DFT results

monoclinic ordered Sn0.375Si0.625 [Pm] by PET-OMAD-S (machine-learned potential) (remark: without LO-TO splitting) => highest phonon wavenumber at q = 0 (without LO–TO splitting) 462 cm-1
orthorhombic GeO2 [C222_1] by DFT (PBE) (remark: without LO-TO splitting) => highest phonon wavenumber at q = 0 (without LO–TO splitting) 1002 cm-1; vs expt.: GeO2 (rutile, P42/mnm): highest zone-centre phonon = 870 cm⁻¹ (single crystal, B2g, Raman)
trigonal In2AlBi3 [P3m1] by SevenNet-0 (machine-learned potential) (remark: without LO-TO splitting) => highest phonon wavenumber at q = 0 (without LO–TO splitting) 215 cm-1
tetragonal Li4Na2HgPb [P4/mmm] by BLYP (remark: without LO-TO splitting) => highest phonon wavenumber at q = 0 (without LO–TO splitting) 300 cm-1
cubic ZrTaF6 [Fm-3m] by SevenNet-0 (machine-learned potential) (remark: without LO-TO splitting) => highest phonon wavenumber at q = 0 (without LO–TO splitting) 422 cm-1
I-AuBr, -1% (110) biaxial strain by PBE+D3(BJ) (remark: without LO-TO splitting) => highest phonon wavenumber at q = 0 (without LO–TO splitting) 237 cm-1
tetragonal GeGaSbSe4 [I-4m2] by PET-OMAD-S (machine-learned potential) (remark: without LO-TO splitting) => highest phonon wavenumber at q = 0 (without LO–TO splitting) 218 cm-1
rhombohedral InSc3O6 [R-3] by DFT (PBE) (remark: without LO-TO splitting) => highest phonon wavenumber at q = 0 (without LO–TO splitting) 639 cm-1
MoS2, 2D form by DFT (PBEsol) (remark: without LO-TO splitting) => highest phonon wavenumber at q = 0 (without LO–TO splitting) 472 cm-1
Nb2CGe MAX phase [P6_3/mmc] by DFT (r2SCAN) (remark: without LO-TO splitting) => highest phonon wavenumber at q = 0 (without LO–TO splitting) 600 cm-1
half-Heusler ZrCoAs by SevenNet-0 (machine-learned potential) (remark: without LO-TO splitting) => highest phonon wavenumber at q = 0 (without LO–TO splitting) 203 cm-1
cubic AgTe [F-43m] by DFT (PBE) (remark: without LO-TO splitting) => highest phonon wavenumber at q = 0 (without LO–TO splitting) 132 cm-1
trigonal ordered InSe0.25S0.75 [P3m1] by PET-OMat-S+D3(BJ) (machine-learned potential) (remark: without LO-TO splitting) => highest phonon wavenumber at q = 0 (without LO–TO splitting) 284 cm-1
rhombohedral ordered ZnSn0.5Si0.5O3 [R3] by rigid-ion Morse (force field) (remark: without LO-TO splitting) => highest phonon wavenumber at q = 0 (without LO–TO splitting) 835 cm-1
hexagonal CaTiCo10 [P6/mmm] by PET-OMat-S (machine-learned potential) (remark: without LO-TO splitting) => highest phonon wavenumber at q = 0 (without LO–TO splitting) 342 cm-1
3C-SiC [F-43m], -0.5% biaxial strain in the (001) plane by DFT (PBE) (remark: without LO-TO splitting) => highest phonon wavenumber at q = 0 (without LO–TO splitting) 782 cm-1; vs expt.: unstrained SiC (3C (zinc blende), F-43m): highest zone-centre phonon = 797.5 cm⁻¹ (292 K, FTIR reflectance)
Ta2Mo [P-3m1] by PET-OMAD-S (machine-learned potential) (remark: without LO-TO splitting) => highest phonon wavenumber at q = 0 (without LO–TO splitting) 194 cm-1
cubic LaAlO3 [Pm-3m], -2% axial strain in the [110] direction by PET-OMAD-S (machine-learned potential) (remark: without LO-TO splitting) => highest phonon wavenumber at q = 0 (without LO–TO splitting) 688 cm-1
trigonal ordered Ge0.75Si0.25 [P3m1], -1.5% (0001) biaxial strain by DFT-LDA (remark: without LO-TO splitting) => highest phonon wavenumber at q = 0 (without LO–TO splitting) 416 cm-1
Ba2ZrSnO6 [P4/mmm] by SevenNet-l3i5 (machine-learned potential) (remark: without LO-TO splitting) => highest phonon wavenumber at q = 0 (without LO–TO splitting) 725 cm-1
monoclinic Ni3Sn2Sb2 [Cm] by SevenNet-0 (machine-learned potential) (remark: without LO-TO splitting) => highest phonon wavenumber at q = 0 (without LO–TO splitting) 195 cm-1
hexagonal ordered W0.5Mo0.5SeTe [P-6m2] by r²SCAN+D3(BJ) (remark: without LO-TO splitting) => highest phonon wavenumber at q = 0 (without LO–TO splitting) 342 cm-1
cubic BaH2 [Fm-3m] by PET-OMat-S (machine-learned potential) (remark: without LO-TO splitting) => highest phonon wavenumber at q = 0 (without LO–TO splitting) 736 cm-1
tetragonal Ca2TiSiO6 [P4/mmm] by SevenNet-l3i5+D3(BJ) (machine-learned potential) (remark: without LO-TO splitting) => highest phonon wavenumber at q = 0 (without LO–TO splitting) 860 cm-1
monoclinic NaCuI2O6 [Pc] by MACE-MPA-0 (machine-learned potential) (remark: without LO-TO splitting) => highest phonon wavenumber at q = 0 (without LO–TO splitting) 748 cm-1
trigonal Cd3SSeTe [P3m1] by Stillinger-Weber (force field) (remark: without LO-TO splitting) => highest phonon wavenumber at q = 0 (without LO–TO splitting) 350 cm-1
ZnSe, same cell size and shape as ZnS by PET-OMat-S (machine-learned potential) (remark: without LO-TO splitting) => highest phonon wavenumber at q = 0 (without LO–TO splitting) 254 cm-1; vs expt.: unstrained ZnSe (zincblende, F-43m): highest zone-centre phonon = 207 cm⁻¹ (Raman scattering)
tetragonal CuZr2 [I4/mmm] by DFT (r2SCAN) (remark: without LO-TO splitting) => highest phonon wavenumber at q = 0 (without LO–TO splitting) 219 cm-1
trigonal GaAl5N5P [P3m1] by PET-OMAD-S (machine-learned potential) (remark: without LO-TO splitting) => highest phonon wavenumber at q = 0 (without LO–TO splitting) 790 cm-1
GeTe, 2D form, strained +1% along both in-plane axes by SevenNet-0 (machine-learned potential) (remark: without LO-TO splitting) => highest phonon wavenumber at q = 0 (without LO–TO splitting) 145 cm-1
orthorhombic Li2AgSb [Cmcm], +2.4% (001) biaxial strain by DFT-LDA (remark: without LO-TO splitting) => highest phonon wavenumber at q = 0 (without LO–TO splitting) 381 cm-1
tetragonal IrRh [P4/mmm] by DFT (r2SCAN) (remark: without LO-TO splitting) => highest phonon wavenumber at q = 0 (without LO–TO splitting) 213 cm-1